Simulation summary

Crystal	Symmetry	System	Functional	Remark	Result	measured
La2Zn3Si	Fmmm	-	PET-OMAD-S (machine-learned potential)	doubtful: it relaxed to a cell whose proportions differ from the given one's by over 8%	min. optical phonon freq. at Γ (imag. as negative) -67.62 1/cm	-
Cu7Cd	Fm-3m	+0.75% uniaxial strain along [001]	PBEsol	-	cell volume per atom 12.5 Å³ per atom	-
Nb3W2Mo2	R-3m	-	PET-OMat-S (machine-learned potential)	-	Hill-averaged shear modulus G_H 76.56 GPa; VRH Young's modulus 206.7 GPa; elastic tensor component C11 326.4 GPa; elastic tensor component C12 176.3 GPa; elastic tensor component C13 185.7 GPa; elastic tensor component C33 315.8 GPa	-
SrGeF	R-3m	sheared by +4.5% between the [1-100] and [11-20] axes	r²SCAN	-	CBM effective mass 0.09 m₀	-
Hf2TaRu	P4/mmm	-	PBEsol	-	cell volume per atom 17.9 Å³ per atom	-
strontium hafnium selenide (SrHfSe3)	I4/mcm	-	DD-RSH-CAM	-	calculated lowest direct bandgap 1.595 eV	-
YOI	R-3m	+2.4% biaxial strain in the (0001) plane, other dimensions held	r²SCAN+D3(BJ)	-	calculated lowest direct bandgap 2.992 eV	-
Ir4AgCu	Amm2	-1.2% uniaxial strain parallel to [010]	vdW-DF2	-	DOS near E_F (about ±0.2 eV) 1.205 states/eV per atom	-
Ni3HgAlGa	Pmmm	-	PBEsol	-	DOS near E_F (about ±0.4 eV) 0.476 states/eV per atom	-
α-Y2Si2O7	P-1	+1% uniaxial strain along [001]	PET-OMAD-S (machine-learned potential)	-	cell volume per atom 11.9 Å³ per atom	unstrained Y2Si2O7 (P-1): volume = 11.89 Å³/atom (diffraction)
Hf4AlC2Se	P-6m2	-	SG4	-	E_form -1.01 eV per atom	-
AlSr2NbO6	P4/mmm	P4/mmm order with 67% unlike pairs	HSE06@PBE	-	calculated band gap 4.14 eV	-
ordered MgS0.2Se0.8	Immm	-	MS2	-	E_form -1.39 eV per atom	-
CdSn2O2I2	C2/m	-	LDA	-	m_h* (harmonic average over directions) 0.720 m₀	-
Y2ZnN	Cmcm	-	r²SCAN	-	cell volume per atom 18.8 Å³ per atom	-
alpha-magnesium sesquicarbide	-	-	AM05	doubtful	m_h* (harmonic average over directions) 1.276 m₀	-